Simulation summary

* Ho3Fe4Ge4 (space group No. 71), double counting: fixed, kelvin: 600: r2SCAN+DMFT at 600 K with a fixed double counting (remark: 4f levels left out) minimum of the magnetic-ion character at the VBM and at the CBM (DMFT, 0 if gapless or if the gap is set by a wide band) 0.00 %
* CuGa3P2Se2 (space group No. 5): r2SCAN magnetization M 0.00 Bohr magnetons per atom
* two-layer pseudowollastonite (CaSiO3) (space group C2/c): diffusion Monte Carlo on cohesion (with LDA's fixed nodes, against r2SCAN) ΔE_coh (DMC − DFT) -0.07 eV per atom
* BI3 (triiodoborane) (space group No. 176), (30-34) face: r2SCAN+rVV10 surface energy 0.12 J m⁻²
* C4H7O4N7 (space group No. 2): r2SCAN+rVV10 magnetization M 0.00 Bohr magnetons per atom
* Ti2NbSi (space group No. 86), (101) face: r2SCAN work function φ 3.94 eV
* Na2BeB2O5 (space group C2/c): HSE06 calculated direct band gap 6.81 eV
* SrAg2V4O12 (space group No. 125): HSE06 formation energy per atom -2.22 eV per atom
* chalcopyrite CGSe (space group No. 122): HSE06 calculated direct band gap 1.35 eV, calculated band gap with SOC 1.29 eV [experimental value: band gap = 1.7 eV (chalcopyrite), band gap = 1.66 eV (bulk sample grown by CVD)]
* wolframite-type manganese(II) molybdate: r2SCAN formation energy per atom -2.16 eV per atom [experimental value: MnMoO4 (monoclinic, C2/m): formation enthalpy = -1191.6 kJ/mol (298 K)]
* ordered Sr0.5Ca0.5F2 (space group No. 141): r2SCAN shear elastic modulus 38 GPa, elastic modulus 99 GPa
* PbFCl-type barium hydride bromide: r2SCAN calculated band gap 3.57 eV
* Ca3PN (space group No. 221), (211) face: r2SCAN+rVV10 surface energy 1.21 J m⁻²
* MoPt2Si3 (space group No. 26): r2SCAN magnetization M 0.00 Bohr magnetons per atom
* TcIr3 (space group No. 194): r2SCAN magnetization M 0.00 Bohr magnetons per atom
* ordered GaSn0.5Ge0.5Se3 (space group No. 43): DD-RSH-CAM with spin-orbit coupling calculated difference between the lowest direct and fundamental band gaps (E_dir − Eg) in DD-RSH-CAM 0.00 eV
* Rb2CrSe3 (space group No. 63): r2SCAN+U magnetization M 0.33 Bohr magnetons per atom
* Zr3Al2N (space group No. 213): r2SCAN shear elastic modulus 92 GPa, elastic modulus 228 GPa
* MgBeSi2P4 (space group No. 82): r2SCAN first-step O2 uptake by mass 7.5 %
* FeCrTeO6 (space group No. 65): r2SCAN volume 10.6 Å3/atom
* Sr4Nb3O10 (space group No. 139): r2SCAN incompressibility 164 GPa
* Ca2V2O7 (calcium pyrovanadate) (space group No. 2): G0W0 with the Bethe-Salpeter equation (from r2SCAN) calculated optical band gap (G0W0-BSE) 3.29 eV, G0W0-BSE energy of the first direct exciton 3.33 eV, calculated exciton binding energy included in the optical gap 2.04 eV [experimental value: band gap = 2.67 eV (powder, UV-visible absorption edge)]
* ordered Mg0.25Cd0.75S (space group No. 215): r2SCAN formation energy per atom -1.02 eV per atom
* Mg7In5 (space group No. 123): r2SCAN formation energy per atom -0.12 eV per atom